DFT-r2SCAN predicts that CsRbHOI (space group Cm) (remark: without LO-TO splitting) has a highest zone-center phonon of 3793 cm⁻¹. PET-OMAD-S (machine-learned potential) gives stannite Cu$_{2}$CdGeSe$_{4}$ (space group I$\bar{4}$2m) (-3.6% biaxial strain in the (001) plane) (remark: without LO-TO splitting) a highest zone-center phonon of 268 cm⁻¹. In experiments on unstrained Cu2CdGeSe4 (Pmn21), the highest zone-centre phonon is 277 cm⁻¹ (powder, 295 K, micro-Raman). DFT-r2SCAN gives ordered Cu$_{2}$ZnSi$_{0.5}$Ge$_{0.5}$S$_{4}$ (space group Pm) (on the lattice of Cu4Cd2SiGeS8) (remark: without LO-TO splitting) a highest zone-center phonon of 473 cm⁻¹. DFT-r2SCAN gives rutile SnO2 (space group P42/mnm) (-0.8% uniaxial strain along [110]) (remark: without LO-TO splitting) a highest zone-center phonon of 772 cm⁻¹. In experiments on unstrained SnO2 (rutile, P42/mnm), the highest zone-centre phonon is 776 cm⁻¹ (single crystal, B2g, Raman). DFT-r2SCAN predicts that wolframite-type ScTaO$_{4}$ (+1% uniaxial strain along [100]) (remark: without LO-TO splitting) has a highest zone-center phonon of 827 cm⁻¹. DFT (LDA) gives ilmenite-type ZnSnO$_{3}$ (remark: without LO-TO splitting) a highest zone-center phonon of 625 cm⁻¹. MACE-MPA-0 (machine-learned potential) predicts that Na2LaBiSe4 (space group P2/m) (remark: without LO-TO splitting) has a highest zone-center phonon of 183 cm⁻¹. DFT-HSE06 predicts that TiCuZnIn (space group Pmmm) (remark: doubtful: it relaxed to a cell whose proportions differ from the given one's by over 8%; without LO-TO splitting) has a highest zone-center phonon of 266 cm⁻¹.